trigonal lithium niobate | MACE-MPA-0 (machine-learned potential) | V/N: 11.2 Å³ per atom [lab value: volume 10.61 Å³/atom (293 K, diffraction)]